Within r²SCAN, Ge5Si7 (Pmm2, No. 25) is found to have a harmonic average of the effective mass of holes over crystal directions of 0.170 m₀. Within HSE06@PBE, AgNbO3 (R-3) (on the lattice of NaNbO3) is found to have a theoretical E_g of 4.19 eV. As measured, unstrained AgNbO3 (Pbcm) has a band gap of 2.8 eV (polycrystal, UV-vis absorption).